Calculated properties

r2SCANh run on MgZn2O3 in P3m1, +3% biaxial strain in (0001), no Poisson relaxation finished: calculated E_g = 2.52 eV; vs measured: MgZn2O3 (alloy, P63mc): band gap 3.99 eV (film, optical transmission)
HSE06 run on hcp Co in P63/mmc, +3% shear strain between [1-100] and [0001] (remark: doubtful: it relaxed to a cell whose proportions differ from the given one's by over 8%) finished: calculated E_g = 0.00 eV; vs measured: unstrained Co (P63/mmc): band gap 0 eV (a metal, no gap)
r2SCAN run on In2Ga2AlAs5 in I-4m2, (001) biaxial strain, ε = -1.6% finished: calculated E_g = 0.80 eV
LDA (VWN) run on Cu2In in R3m finished: calculated E_g = 0.00 eV
PBEsol run on CaZn2PBr3 in Pm finished: calculated E_g = 1.63 eV
HSE06 run on NbO2 (niobium dioxide) in Pa-3 finished: calculated E_g = 0.00 eV; vs measured: NbO2 (I41/a): band gap 0.88 eV
AM05 run on LuTe (lutetium monotelluride) in P-6m2, cell parameters taken from ZrTe finished: calculated E_g = 0.00 eV
HSEsol run on orthorhombic perovskite potassium niobate finished: calculated E_g = 3.24 eV
r2SCAN run on SrMn2Sb2 in P-3m1, +2% biaxial strain in (0001), no Poisson relaxation (remark: not the ground state; doubtful: it relaxed to a cell whose proportions differ from the given one's by over 8%) finished: calculated E_g = 0.00 eV
r2SCAN run on In2ZrF6 in P-3m1, (0001) biaxial strain, ε = -2.4% finished: calculated E_g = 3.29 eV
TASK run on W2SnMoS8 in P3m1 finished: calculated E_g = 0.21 eV
HSE12 run on delafossite AgAlO2 in R-3m, at 1.5 GPa finished: calculated E_g = 3.34 eV; vs measured: AgAlO2 (3-layer polytype, R-3m) at ambient pressure: band gap 3.2 eV (powder, diffuse reflectance)
PBEsol+DMFT run on MgMnCu4Si2S8 in Pm finished: calculated E_g = 2.17 eV
HSEsol+SOC run on chalcopyrite zinc germanium phosphide in I-42d, (110) biaxial strain, ε = +1% finished: calculated E_g = 1.80 eV; vs measured: unstrained ZnGeP2 (I-42d): band gap 2.2 eV
HISS run on InGaAsSb in Pmm2 finished: calculated E_g = 0.67 eV
optPBE-vdW run on BaS2O6 in R3 finished: calculated E_g = 5.06 eV